Formula; Space group; System; observed; Method; Remark; Result
wurtzite CdSe; P6₃mc; +2.4% (0001) biaxial strain, out-of-plane dimension fixed; -; PET-OMAD-S (machine-learned potential); -; "E_strained − E_unstrained 11.06 meV atom⁻¹; mean biaxial stress (tension positive) 2.486 GPa"
hexagonal calcium indium phosphide CaIn₂P₂; P6₃/mmc; in the SrIn₂P₂ lattice; -; PBEsol; -; min. optical phonon freq. at Γ (imag. as negative) 39.09 cm^-1
cubic LiBaBiTeO₆; F4̄3m; -; -; LDA+U; doubtful; direction-averaged hole mass mh (harmonic mean) 1.302 m_0
dhcp Al; P63/mmc; started as P63/mmc; Al (fcc, Fm-3m): bulk modulus = 76 GPa; LDA; -; bulk modulus B 84 GPa
orthorhombic chromium niobium selenide CrNbSe₄; Cmmm; in the CrNbS₄ lattice; -; PBE; -; "DOS near EF (about ±0.2 eV) 0.585 states/eV per atom; spin polarization near EF 13.72 %; largest local magnetic moment (spin contribution) 1.821 μB"
monoclinic Ba₂H₆CoO₆; P2₁/c; -; volume = 10.73 Å³/atom (298 K, diffraction); PBE; -; atomic volume 11.0 Å³/atom
orthorhombic LaZrNO₂; Pmma; at a pressure of 2.5 GPa; LaZrNO2 (Pnma) at ambient pressure: band gap = 2.8 eV; PBEsol; -; calculated minimum direct band gap 1.312 eV
rock-salt LiCl; -; +1% biaxial strain parallel to (111); LiCl (Fm-3m): highest zone-centre phonon = 201 cm⁻¹ (film, far-infrared transmission); LDA; without LO-TO splitting; maximum zone-center phonon frequency (no LO-TO splitting) 220 cm^-1
tetragonal Ba-Zr-In compound BaZrIn₆; P4/mmm; -1% uniaxial deformation along [001]; -; PBEsol; -; ⟨ε⊥⟩ 0.304 %
LiNbO3-type LiTaO₃; -; -1.2% biaxial strain parallel to (112̄0); unstrained LiTaO3 (R3c): band gap = 4.6 eV; HSE06@PBE; -; calculated Eg 5.70 eV
orthorhombic ordered Mg₀.₄Zn₀.₆O; Imm2; -2% uniaxial deformation along [100]; Mg0.4Zn0.6O (alloy, wurtzite, P63mc): optical gap = 4.35 eV (film, 298 K, direct-gap plot, excitonic edge, barrier layer, optical transmittance); PBE+D3(BJ); -; calculated Eg 1.56 eV
tetragonal gadolinium cobalt germanide GdCo₂Ge₂; I4/mmm; -; -; PBE; -; atomic volume 16.1 Å³/atom
wurtzite CdS; P6₃mc; from an initial WZ structure; formation enthalpy = -161.9 kJ/mol (single crystal, 298 K); PBEsol; -; formation energy from the elements -0.62 eV/atom
trigonal Ge₃Si₂C₃; P3m1; -; -; PBEsol; -; DOS near EF (about ±0.2 eV) 0.201 states/eV per atom
hexagonal lead strontium iridium oxide PbSrIr₂O₆; P6̄m2; -; -; PBEsol; -; atomic volume 13.4 Å³/atom
ScTiC2; R-3m; -1% uniaxial strain along [0001]; -; PBEsol; -; calculated Eg 0.00 eV